Computed values

As2Bi4S3 (space group P-3m1) | LDA | calculated widest gap near the Fermi level 0.400 eV | calculated gap between filled and empty levels 0.400 eV
IORb3 (space group P6_3/mmc) | DD-RSH-CAM | calculated widest gap near the Fermi level 3.808 eV | calculated gap between filled and empty levels 3.808 eV
B2BaGeO6 (space group R-3), substitutional Al impurity at the B site (AlB), 25% Al | HSE06 | calculated widest gap near the Fermi level 5.145 eV | calculated gap between filled and empty levels 5.145 eV
AsI6KNa2 (space group R3), substitutional Sb impurity at the As site (SbAs), 1 in 4 | N12 | calculated widest gap near the Fermi level 2.441 eV | calculated gap between filled and empty levels 2.441 eV
majindeite (Mg2Mo3O8), substitutional Te impurity at the Mo site (TeMo), 1 in 6 | HSE06 (remark: doubtful: a label or description may not fit the structure that was computed) | calculated widest gap near the Fermi level 0.209 eV | calculated gap between filled and empty levels 0.000 eV
Br2HK (space group P6_3/mmc) | HISS | calculated widest gap near the Fermi level 6.019 eV | calculated gap between filled and empty levels 6.019 eV
ordered Rb2S0.5Se0.5 (space group P4/mmm), neutral S antisite on the Se site (SSe), 48-atom cell | r²SCAN | calculated widest gap near the Fermi level 2.252 eV | calculated gap between filled and empty levels 2.252 eV
F5Li2Mn (space group P-1) | PBEsol+U | calculated widest gap near the Fermi level 2.643 eV | calculated gap between filled and empty levels 2.643 eV
beta-B4CaO7, substitutional Cd impurity at the B site (CdB) (site 2 of 2), 1 in 16 | TPSSh | calculated widest gap near the Fermi level 4.710 eV | calculated gap between filled and empty levels 1.423 eV | net spin moment of the cell 1 μB | largest spin moment on one atom 0.566 μB
Al20Ga3InSb24 (space group P31m) | r²SCAN | calculated widest gap near the Fermi level 0.849 eV | calculated gap between filled and empty levels 0.849 eV
chalcopyrite ZnSiAs2 (space group I-42d), V substituting for Si, 1 in 8 | HSE06 (remark: doubtful) | calculated widest gap near the Fermi level 0.829 eV; vs observed: undoped ZnSiAs2 (chalcopyrite, I-42d): band gap = 1.7 eV (300 K, direct)
O3PbZr (space group Imma), substitutional Nb impurity at the Zr site (NbZr), 1 in 6 | vdW-DF-C09 | calculated widest gap near the Fermi level 2.115 eV | calculated gap between filled and empty levels 0.000 eV
chalcopyrite AgGaSe2 | mBJ | calculated widest gap near the Fermi level 1.522 eV | calculated gap between filled and empty levels 1.522 eV; vs observed: band gap = 1.8 eV
As2AuCuK4 (space group C2/m), neutral K vacancy (VK), 32-atom cell | r²SCAN | calculated widest gap near the Fermi level 1.318 eV | calculated gap between filled and empty levels 0.000 eV
GaAlTe2 (space group P-6m2), Zn substituting for Ga, 1 in 8 | r²SCAN (remark: doubtful: the moment doesn't fit the electron count, so bands are partly filled on this k-mesh) | calculated widest gap near the Fermi level 0.528 eV | calculated gap between filled and empty levels 0.000 eV
Al3As3Ga5P5 (space group P1) | LDA | calculated widest gap near the Fermi level 0.487 eV | calculated gap between filled and empty levels 0.487 eV
Cu2MgS2Se2Si (space group C2) | DD-RSH-CAM | calculated widest gap near the Fermi level 3.114 eV | calculated gap between filled and empty levels 3.114 eV
ordered Ge0.125Si0.875 (space group P-4m2), substitutional P impurity at the Si site (PSi) (site 3 of 8), 7.14% P | GFN1-xTB (tight binding) | calculated widest gap near the Fermi level 0.214 eV | calculated gap between filled and empty levels 0.000 eV
rock-salt BaO (space group Fm-3m) | HSE06 | calculated widest gap near the Fermi level 3.328 eV | calculated gap between filled and empty levels 3.328 eV; vs observed: band gap = 4.2 eV (single crystal)
cubic BaO3Zr | r2SCAN50 | calculated widest gap near the Fermi level 8.127 eV | calculated gap between filled and empty levels 8.127 eV; vs observed: band gap = 4.93 eV (powder, diffuse reflectance)
CdTiO3 (space group Pmc21), Zr substituting for Ti, 1 in 8 | PBEsol0 | calculated widest gap near the Fermi level 4.655 eV | calculated gap between filled and empty levels 4.655 eV; vs observed: undoped CdTiO3 (phase not stated): band gap = 2.8 eV
Ge3Si2 (space group C2/c), neutral Ge interstitial, 50-atom cell | GFN1-xTB (tight binding) | calculated widest gap near the Fermi level 0.270 eV | calculated gap between filled and empty levels 0.027 eV; vs observed: Si0.4Ge0.6 (alloy, amorphous): optical gap = 1.41 eV (film, hydrogenated alloy)
PbSSeSn (space group R-3m) | r2SCAN0 | calculated widest gap near the Fermi level 0.918 eV | calculated gap between filled and empty levels 0.918 eV
CsRbTe (space group P4/nmm), neutral Rb vacancy (VRb), 24-atom cell | PBEsol | calculated widest gap near the Fermi level 1.917 eV | calculated gap between filled and empty levels 0.000 eV
La4CoCl5 (space group C2/m), neutral Cl interstitial, 30-atom cell | HSE06 | calculated widest gap near the Fermi level 0.439 eV | calculated gap between filled and empty levels 0.000 eV
Ga4NP3 (space group Cm) | PBEsol | calculated widest gap near the Fermi level 0.478 eV | calculated gap between filled and empty levels 0.478 eV
BiOPSr4 (space group I4mm), substitutional Sb impurity at the Bi site (SbBi), 1 in 5 | HSE06 | calculated widest gap near the Fermi level 1.708 eV | calculated gap between filled and empty levels 1.708 eV
Ag2CdS2Se2Si (space group C2), substitutional Ca impurity at the Ag site (CaAg), 1 in 8 | HSE06 | calculated widest gap near the Fermi level 1.537 eV | calculated gap between filled and empty levels 0.000 eV
H2NiC2N4 (space group Pnnm) | PBEsol+SOC (remark: doubtful) | calculated widest gap near the Fermi level 1.673 eV
As3GaIn3Sb (space group Amm2), neutral In vacancy (VIn) (next to 4 As), 32-atom cell | r2SCAN+D3(BJ) | calculated widest gap near the Fermi level 0.333 eV | calculated gap between filled and empty levels 0.000 eV
ordered CdS0.4Se0.6 (space group Cm), neutral Se vacancy (VSe) (site 1 of 3), 30-atom cell | HSE06 | calculated widest gap near the Fermi level 1.703 eV | calculated gap between filled and empty levels 1.703 eV
K2NbO6Ta (space group Cm) | HSE06 | calculated widest gap near the Fermi level 3.550 eV | calculated gap between filled and empty levels 3.550 eV; vs observed: KTa0.5Nb0.5O3 (alloy): band gap = 3.6 eV